[r²SCAN+rVV10] SnGe₃O₆ (R3), at 1 GPa: volume = 13.8 Å³/atom
[r²SCAN] 2H-SiC (P63mc), -0.5% uniaxial strain along [11-20]: mean transverse strain = 0.064 %
[HSE] SrCaCd₂ (Fm-3m): volume = 31.4 Å³/atom
[HSE] BeCd₂ZnTe₄ (R3m), +1% biaxial strain in the (0001) plane: volume = 30.8 Å³/atom
[SevenNet-l3i5 (machine-learned potential)] Hf₂ZrN₄ (C2/m): bulk modulus = 175 GPa
[PET-OMat-S (machine-learned potential)] Ge₃SnO₈ (Cmmm): volume = 10.5 Å³/atom
[PBEsol+D3(BJ)] AgAlSe₂ (P3m1), +1.5% uniaxial strain along [1-100]: theoretical band gap = 0.83 eV [experiment: unstrained AgAlSe2 (I-42d): band gap = 2.55 eV]
[SCAN+rVV10] GeSbS3 (R3m): formation energy = -0.23 eV/atom
[GGA-PBEsol] TaTiNb₄Si₄ (P4/m), +0.5% biaxial strain in the (001) plane: theoretical band gap = 0.00 eV
[r²SCAN+SOC] AuBe (P2₁3) (remark: doubtful: the k-mesh, or the interpolation on it, may be too coarse): density of states within about 0.2 eV of the Fermi level = 0.225 states/eV per atom
[HSE] CdHg₂MgS₄ (Cm): density = 5.537 g/cm³, mean distance to the nearest neighbour = 2.504 Å, lattice constant a = 13.72 Å, lattice constant b = 4.148 Å, lattice constant c = 7.135 Å, β of the conventional cell = 100.2 °
[PBEsol+DMFT] kotulskite (PdTe) (P63/mmc), -0.5% biaxial strain in the (0001) plane: largest lasting moment of a d shell in the paramagnet = 0.027 μB, largest instantaneous moment of a d shell = 0.748 μB, mass enhancement of the quasiparticles = 1.031
[GGA-PBEsol] PdSnSb₂ (Cmmm): formation energy = -0.19 eV/atom
[SCAN+rVV10] In₂B₃P₂Sb₃ (Imm2) (remark: doubtful): density of states within about 0.2 eV of the Fermi level = 0.152 states/eV per atom
[MACE-MPA-0 (machine-learned potential)] PdPtF₆ (R-3): volume = 14.6 Å³/atom [experiment: volume = 13.11 Å³/atom (diffraction)]
[PET-OMat-S+D3(BJ) (machine-learned potential)] BClBrI (P2₁/m): shear modulus (Hill average) = 2.82 GPa, Young's modulus (Hill average) = 7.25 GPa, Poisson's ratio (Hill average) = 0.285
[HSE] InAl5N6 (P31m): theoretical smallest direct gap = 4.399 eV
[r²SCAN+rVV10] PtPdS4 (P21/c): theoretical band gap = 0.41 eV
[AM05] TiRuNiAl (P4mm): density of states within about 0.2 eV of the Fermi level = 0.375 states/eV per atom, mean Fermi velocity = 3.669 10⁵ m/s
[GGA-PBEsol] Sn4CGe3 (Amm2): density of states within about 0.2 eV of the Fermi level = 0.260 states/eV per atom
[r²SCAN] V₄CuRe₃As₄ (I4mm): formation energy = -0.10 eV/atom
[HSE] MgAl₂B₆ (P6/mmm): volume = 8.7 Å³/atom
[r²SCAN+SOC] BaMgAu2Zn (I-4m2): formation energy = -0.61 eV/atom
[PET-OMat-S+D3(BJ) (machine-learned potential)] SiP (P-3m1), +1% biaxial strain in the (0001) plane, other dimensions held: energy relative to the unstrained cell = 2.494 meV/atom, mean in-plane stress, positive in tension = 2.047 GPa
[GGA-PBEsol] Cu₃VS₃Se (R3m): volume = 19.3 Å³/atom
[HSE] Cd5ZnS2Te4 (P3m1): theoretical band gap = 1.04 eV
[r²SCAN] AgAl₃As₂Se₂ (P-4m2): theoretical smallest direct gap = 1.655 eV
[HSE] HfTiIn (P4/nmm) (remark: without LO-TO splitting): highest zone-center phonon = 193 cm-1
[MACE-MPA-0 (machine-learned potential)] Pd₇Cd (Fm-3m), +2.4% uniaxial strain along [110]: energy relative to the unstrained cell = 2.885 meV/atom, uniaxial stress, positive in tension = 2.237 GPa
[r²SCAN] Sn₄SiGe₃ (R3m) (remark: without LO-TO splitting): highest zone-center phonon = 327 cm-1
[HSE] BSiPN₄ (R3): formation energy = -0.89 eV/atom
[r²SCAN] Cu₃Ga (Pm-3m) (remark: without LO-TO splitting): highest zone-center phonon = 232 cm-1